{"formula": "NbNiGe2Si2", "sg": "C2, monoclinic", "case": "under 10 GPa", "xc": "DFT-PBEsol", "density of states N(E) averaged over approximately E_F ± 0.2 eV [states/eV per atom]": 0.655}
{"formula": "Si3GeSn2", "sg": "Cm, monoclinic", "xc": "DFT-r2SCAN", "unit-cell parameter a [Å]": 13.72, "lattice parameter b [Å]": 4.091, "lattice constant c [Å]": 5.858, "density [g/cm3]": 4.397, "mean nearest-neighbor separation [Å]": 2.453, "angle β between the conventional lattice vectors a and c [°]": 115.1}
{"formula": "Ta7WC6Si2", "sg": "Cm, monoclinic", "case": "uniaxially strained by +0.8% along [001]", "xc": "DFT-PBE", "density of states N(E) averaged over approximately E_F ± 0.4 eV [states/eV per atom]": 0.385, "energy difference ΔE with respect to the unstrained lattice [meV per atom]": 0.459, "uniaxial stress σ (positive in tension) [GPa]": 1.402}
{"formula": "ordered Ta0.5Nb0.5C", "sg": "P-6m2, hexagonal", "case": "under 5 GPa", "xc": "DFT-PBE", "lowest zone-centre optic mode frequency (negative when imaginary) [cm^-1]": 210.0}
{"formula": "ordered Hf0.25Zr0.75N", "sg": "Cmmm, orthorhombic", "xc": "DFT-PBEsol", "V/N [Å³ per atom]": 12}
{"formula": "In3GaBr3", "sg": "Pm-3m, cubic", "xc": "PET-OMat-S (machine-learned potential)", "bulk elastic modulus [GPa]": 30}
{"formula": "hexagonal lutetium(III) oxide", "case": "under biaxial strain of +0.75% in the (0001) plane", "xc": "PET-OMat-S (machine-learned potential)", "V/N [Å³ per atom]": 13, "observed": "unstrained Lu2O3 (I213): volume 14.02 Å³/atom (diffraction)"}
{"formula": "PtNi3Ge2Si2", "sg": "Pm, monoclinic", "case": "under biaxial strain of +0.75% in the (001) plane", "xc": "DFT (LDA)", "density of states N(E) averaged over approximately E_F ± 0.2 eV [states/eV per atom]": 0.304}